{"formula": "ordered Ta₁.₅Nb₀.₅Si", "sg": "Cmmm, #65", "xc": "GGA-PBEsol", "net magnetization [Bohr magnetons per atom]": 0.0}
{"formula": "Cs2La4Y2Ge5Se7", "sg": "P1", "xc": "r2SCAN meta-GGA", "net magnetization [Bohr magnetons per atom]": 0.0}
{"formula": "HfPd", "sg": "Cmcm, #63", "xc": "r2SCAN meta-GGA", "net magnetization [Bohr magnetons per atom]": 0.0}
{"formula": "AlTi₃O₈", "sg": "P-1, #2", "xc": "r²SCAN+U", "remark": "the magnetic order is undecided", "net magnetization [Bohr magnetons per atom]": 0.1}
{"formula": "La₂N₃", "sg": "I-43d, #220", "xc": "r2SCAN meta-GGA", "net magnetization [Bohr magnetons per atom]": 0.0}
{"formula": "3R-tantalum(IV) sulfide", "xc": "rev-vdW-DF2", "net magnetization [Bohr magnetons per atom]": 0.0}
{"formula": "diantimony trioxide (Sb₂O₃)", "sg": "Pnma, #62", "xc": "r2SCAN meta-GGA", "net magnetization [Bohr magnetons per atom]": 0.0}
{"formula": "CsLiO", "sg": "R-3m, #166", "xc": "optB86b-vdW", "net magnetization [Bohr magnetons per atom]": 0.0}
{"formula": "CuSbN₂F₆", "sg": "Pnma, #62", "xc": "r²SCAN+rVV10", "net magnetization [Bohr magnetons per atom]": 0.0}
{"formula": "Rh4PdCu4Zn7Ge2", "sg": "P4/mmm", "xc": "r²SCAN+rVV10", "net magnetization [Bohr magnetons per atom]": 0.0}
{"formula": "Sc₄CuAu₃", "sg": "Im-3m, #229", "xc": "r2SCAN meta-GGA", "net magnetization [Bohr magnetons per atom]": 0.0}
{"formula": "SrLaScSiO₆", "sg": "R3, #146", "xc": "r2SCAN meta-GGA", "net magnetization [Bohr magnetons per atom]": 0.0}
{"formula": "MnCoNiGe", "sg": "F-43m", "xc": "r2SCAN meta-GGA", "net magnetization [Bohr magnetons per atom]": 1.5, "measured": "MnCoNiGe (alloy, Fm-3m): saturation moment per atom 1.025 μB (5 K, magnetisation isotherm to 50 kOe)"}
{"formula": "Hf3TaTl2B6", "sg": "P3m1", "xc": "r2SCAN meta-GGA", "net magnetization [Bohr magnetons per atom]": 0.0}
{"formula": "Zr₄WC₅", "sg": "C2/m, #12", "xc": "r2SCAN meta-GGA", "net magnetization [Bohr magnetons per atom]": 0.0}
{"formula": "Sr₃NiCu₂", "sg": "Cmcm, #63", "xc": "r2SCAN meta-GGA", "net magnetization [Bohr magnetons per atom]": 0.0}
{"formula": "Nb₂Ag₂Hg₇Pb₅S₄", "sg": "P3m1, #156", "xc": "GGA-PBEsol", "net magnetization [Bohr magnetons per atom]": 0.0}
{"formula": "TlCuZn14S16", "sg": "P-4m2", "xc": "r²SCANh", "net magnetization [Bohr magnetons per atom]": 0.0}
{"formula": "GdWO₄Cl", "sg": "C2/m, #12", "xc": "r2SCAN meta-GGA", "remark": "the magnetic order is undecided", "net magnetization [Bohr magnetons per atom]": 0.0}
{"formula": "TcSi2CN3", "sg": "Pnma", "xc": "r2SCAN meta-GGA", "net magnetization [Bohr magnetons per atom]": 0.0}
{"formula": "BaPt₃P₂", "sg": "C2/m, #12", "xc": "r2SCAN meta-GGA", "net magnetization [Bohr magnetons per atom]": 0.0}
{"formula": "Li2CdZn2SnS6", "sg": "P-4", "xc": "r2SCAN meta-GGA", "net magnetization [Bohr magnetons per atom]": 0.0}
{"formula": "Hf₅Rh₂B₁₂", "sg": "R-3m, #166", "xc": "r2SCAN meta-GGA", "net magnetization [Bohr magnetons per atom]": 0.0}
{"formula": "PtAlF₇", "sg": "P2₁/c, #14", "xc": "r²SCAN+rVV10", "net magnetization [Bohr magnetons per atom]": 0.0}
{"formula": "KMnZnAs₂", "sg": "I-4m2, #119", "xc": "r2SCAN meta-GGA", "net magnetization [Bohr magnetons per atom]": 0.8}
{"formula": "stannite Cu₂HgGeS₄", "sg": "I-42m, #121", "xc": "r2SCAN meta-GGA", "net magnetization [Bohr magnetons per atom]": 0.0}
{"formula": "Ba₅Sn₃", "sg": "P6₃/mcm, #193", "xc": "r²SCAN+rVV10", "remark": "the magnetic order is undecided", "net magnetization [Bohr magnetons per atom]": 0.1}
{"formula": "CaCu₅V₂O₁₂", "sg": "Pn-3, #201", "xc": "r2SCAN meta-GGA", "net magnetization [Bohr magnetons per atom]": 0.1}
{"formula": "HfFeCo₂", "sg": "P4/mmm, #123", "xc": "r2SCAN meta-GGA", "net magnetization [Bohr magnetons per atom]": 1.5}
{"formula": "Na₂Ba₂(O₂)₃", "sg": "P2₁/c, #14", "xc": "r2SCAN meta-GGA", "net magnetization [Bohr magnetons per atom]": 0.0}
{"formula": "In2Ga3AlAs6", "sg": "P1", "xc": "r²SCAN+rVV10", "net magnetization [Bohr magnetons per atom]": 0.0}
{"formula": "Mg₂Zn₃As₂Te₂", "sg": "P-42₁m, #113", "xc": "r²SCAN+rVV10", "net magnetization [Bohr magnetons per atom]": 0.0}